Calculated properties

HfSe2 (R-3m) / rev-vdW-DF2 / C44 3.78 GPa / Voigt-Reuss-Hill Poisson ratio ν_VRH 0.283
monoclinic Zn3Mo2O9 (P21/m), Pb replacing Mo (site 2 of 2), substitution level 1/4 / DFT (r2SCAN) / total spin magnetic moment of the cell 2 μB / largest local spin magnetic moment μ_spin 0.845 μB
hexagonal CrRh2 (P63/mmc) / DFT (PBEsol) / E_form -0.11 eV atom⁻¹
monoclinic LaSe2 (C2/m) / DFT (PBEsol) / calculated largest spacing between adjacent energy levels near the Fermi level 1.215 eV / calculated energy separation between the highest filled and lowest empty states 1.215 eV; vs lab value: LaSe2 (P21/c): band gap 1.06 eV (film, optical transmission)
BaPt2As (I-42d) / PET-OMAD-S (machine-learned potential) / E_form -0.69 eV atom⁻¹
rhombohedral NaCd4As3 (R-3m), Al replacing Cd (3-fold site), substitution level 1/16 / r2SCAN+SOC (remark: doubtful: it includes the strain energy of another functional's geometry) / substitution energy 0.12 eV
NaGeBiTe3 (P3m1), (11-20) surface, 4.3 Å film / hybrid DFT (HSE06) / electron affinity 3.10 eV
tetragonal Co2AuS4 (I41/amd), Cu replacing Au, substitution level 1/4 / DFT (PBEsol) (remark: doubtful: it relaxed to a cell whose proportions differ from the given one's by over 8%) / DOS near E_F (about ±0.4 eV) 0.462 states/eV per atom
As4S3O (P1) / HSE06+D3(BJ) / frequency of the highest optical mode at Γ in the computed cell 564.1 cm⁻¹
hexagonal HfTa2AlC2 (P63/mmc) / optPBE-vdW / DOS near E_F (about ±0.4 eV) 0.287 states/eV per atom
cubic Co2FeSi (Fm-3m) / DFT-LDA / DOS near E_F (about ±0.4 eV) 1.220 states/eV per atom / degree of spin polarisation around E_F -65.81 % / largest local spin magnetic moment μ_spin 2.554 μB; vs lab value: ordered moment 2.6 μB (L2_1 full Heusler, for Fe, 300 K, XMCD at L2)
ScSb3Se4Te2 (P1) / HSE06+D3(BJ) / calculated largest spacing between adjacent energy levels near the Fermi level 0.831 eV / calculated energy separation between the highest filled and lowest empty states 0.831 eV